DFT results

crystal  space group  system  method  result  measured
rhombohedral Os2CoBa4O12  R-3m  -  r2SCAN meta-GGA  shear modulus 46 GPa; Young's modulus 122 GPa  -
monoclinic GaIn8Ag3  C2  -  r2SCAN meta-GGA  shear modulus 20 GPa; Young's modulus 53 GPa  -
MoSi2  Pnma  (100) surface  r2SCAN meta-GGA  surface energy 2.5 J/m2  -
orthorhombic AlZn6Cu6  Fmm2  -  r2SCAN meta-GGA  volume 13 Å³/atom  -
tetragonal Ga3CuP2Se2  P-4m2  -  perturbation theory (r2SCAN)  electronic permittivity, as AMSET was given it 9.4  -
orthorhombic barium orthosilicate  -  -  r2SCAN meta-GGA  volume 16 Å³/atom  volume = 15.84 Å³/atom (diffraction)
trigonal Sn2Sb  P-3m1  -  r2SCAN+rVV10  plasma frequency along a 8.64 eV; plasma frequency along b 8.64 eV; plasma frequency along c 9.33 eV; highest plasma frequency of any direction 9.33 eV  -
trigonal RhRbTe2  P-3m1  -  r2SCAN+rVV10  formation energy -0.7 eV/atom  -
monoclinic V2La5O12  C2  -  r2SCAN+U  density 5.73 g/cm³; energy above competing phases 26 meV/atom  -
tetragonal vanadyl molybdate  P4/n  -  r2SCAN+U+rVV10  calculated band gap 1.8 eV  optical gap = 0.9 eV (direct allowed extrapolation, lower of two edges, photoacoustic spectroscopy)
aeschynite-type calcium metaniobate  -  -  r2SCAN meta-GGA  formation energy -3.1 eV/atom  CaNb2O6 (Pbcn): formation enthalpy = -2664 kJ/mol (powder, 298.15 K)
rhombohedral lead(II) oxide  R3  -  r2SCAN meta-GGA  shear modulus 14 GPa; Young's modulus 35 GPa  -
orthorhombic Rh2GaFe2LiO8(010) slab  P212121  -  r2SCAN+U  work function 5.0 eV  -
rhombohedral Ti3Zn2O8  R32  -  r2SCANh, of the electrons alone, at long wavelengths  birefringence 0.384; refractive index 2.193  -
HoCu3CrTi3O12  P1  -  r2SCAN+U  shear modulus 63 GPa; Young's modulus 167 GPa  -
monoclinic Ta3SeS8  P21/m  -  r2SCAN, from the Fermi surface  mean plasma frequency 5.08 eV  -